BeZn3S4 (P-4m2) / r²SCAN+D3(BJ) (remark: without LO-TO splitting) / highest zone-center phonon frequency: 573 cm⁻¹
MgPt5 (No. 65), +1.5% uniaxial strain along [100] / EAM (force field) (remark: without LO-TO splitting) / highest zone-center phonon frequency: 371 cm⁻¹
Fe2Pt3Mn (C2/m) / DFT-PBEsol (remark: not the ground state; without LO-TO splitting) / highest zone-center phonon frequency: 246 cm⁻¹
BeMg4Se3Te2 (Imm2) / DFT-r2SCAN (remark: without LO-TO splitting) / highest zone-center phonon frequency: 456 cm⁻¹
Sc2CSb (No. 194) / MACE-MPA-0 (machine-learned potential) (remark: without LO-TO splitting) / highest zone-center phonon frequency: 437 cm⁻¹
MnNi2Ga (P4/mmm) / DFT-PBEsol (remark: without LO-TO splitting) / highest zone-center phonon frequency: 280 cm⁻¹
kesterite Cu2ZnSnSe4, +1% biaxial strain in the (100) plane / DFT-r2SCAN (remark: without LO-TO splitting) / highest zone-center phonon frequency: 223 cm⁻¹ [experimental value: unstrained Cu2ZnSnSe4 (I-4): highest zone-centre phonon 236 cm⁻¹ (powder, Raman)]
Nb2V3Al (No. 166), -1.2% biaxial strain in the (11-20) plane / DFT-PBEsol (remark: without LO-TO splitting) / highest zone-center phonon frequency: 473 cm⁻¹
BaMgCd (No. 187), on the lattice of BaMgAg / PET-OMAD-S (machine-learned potential) (remark: without LO-TO splitting) / highest zone-center phonon frequency: 226 cm⁻¹
Lu3Zn2Ga (P4/mmm) / DFT-PBEsol (remark: without LO-TO splitting) / highest zone-center phonon frequency: 149 cm⁻¹
Ti3Ga2 (No. 166) / DFT-r2SCAN (remark: without LO-TO splitting) / highest zone-center phonon frequency: 275 cm⁻¹
Ti2SnS3Se3 (No. 156) / rVV10 (remark: without LO-TO splitting) / highest zone-center phonon frequency: 347 cm⁻¹
La3YO (No. 221), at 1 GPa / DFT (LDA) (remark: without LO-TO splitting) / highest zone-center phonon frequency: 321 cm⁻¹
BaRhAl6 (No. 123) / SOGGA (remark: without LO-TO splitting) / highest zone-center phonon frequency: 383 cm⁻¹
rock-salt CdO, +2.4% biaxial strain in the (001) plane, other dimensions held / DFT-HSE06 (remark: without LO-TO splitting) / highest zone-center phonon frequency: 250 cm⁻¹ [experimental value: unstrained CdO (rocksalt, Fm-3m): highest zone-centre phonon 262 cm⁻¹ (infrared measurements)]
CsRbAg2S2 (No. 99) / PET-MAD-S 1.6 (machine-learned potential) (remark: without LO-TO splitting) / highest zone-center phonon frequency: 209 cm⁻¹
GaSbSe4 (No. 112) / rVV10 (remark: without LO-TO splitting) / highest zone-center phonon frequency: 261 cm⁻¹
In2GaN3 (No. 164), -1% biaxial strain in the (0001) plane / DFT-PBEsol (remark: without LO-TO splitting) / highest zone-center phonon frequency: 571 cm⁻¹
YNiHgGe2 (No. 119), +2.25% biaxial strain in the (001) plane / WC (remark: without LO-TO splitting) / highest zone-center phonon frequency: 298 cm⁻¹
rock-salt VC / DFT-r2SCAN (remark: without LO-TO splitting) / highest zone-center phonon frequency: 534 cm⁻¹
Ga2In2AlN5 (R-3m) / DFT-r2SCAN (remark: without LO-TO splitting) / highest zone-center phonon frequency: 686 cm⁻¹
Ta2SiC (No. 166) / DFT-HSE06 (remark: without LO-TO splitting) / highest zone-center phonon frequency: 718 cm⁻¹
NaAg3TiS4 (No. 215) / MACE-MPA-0 (machine-learned potential) (remark: without LO-TO splitting) / highest zone-center phonon frequency: 332 cm⁻¹
InPO2 (R-3m) / SevenNet-l3i5 (machine-learned potential) (remark: doubtful: it relaxed to a cell whose proportions differ from the given one's by over 8%; without LO-TO splitting) / highest zone-center phonon frequency: 666 cm⁻¹
Na2CdSnSe4 (No. 82) / MACE-MPA-0 (machine-learned potential) (remark: without LO-TO splitting) / highest zone-center phonon frequency: 208 cm⁻¹
Hf4PdAl (No. 97) / DFT-PBEsol (remark: without LO-TO splitting) / highest zone-center phonon frequency: 363 cm⁻¹
LuIrCoIn (No. 216) / DFT-PBEsol (remark: without LO-TO splitting) / highest zone-center phonon frequency: 178 cm⁻¹
Ga2SeSTe (Cc) / DFT-r2SCAN (remark: without LO-TO splitting) / highest zone-center phonon frequency: 354 cm⁻¹
HfZrNi4B4 (No. 65) / DFT-PBEsol (remark: without LO-TO splitting) / highest zone-center phonon frequency: 705 cm⁻¹
Z phase (NbCrN), +1.5% shear strain between [100] and [001] / SevenNet-0 (machine-learned potential) (remark: without LO-TO splitting) / highest zone-center phonon frequency: 505 cm⁻¹
HfTi2 (No. 191) / vdW-DF3-opt2 (remark: without LO-TO splitting) / highest zone-center phonon frequency: 183 cm⁻¹
Ga3AlPAs3 (No. 160), on the lattice of In3AlPAs3 / DFT-r2SCAN (remark: without LO-TO splitting) / highest zone-center phonon frequency: 318 cm⁻¹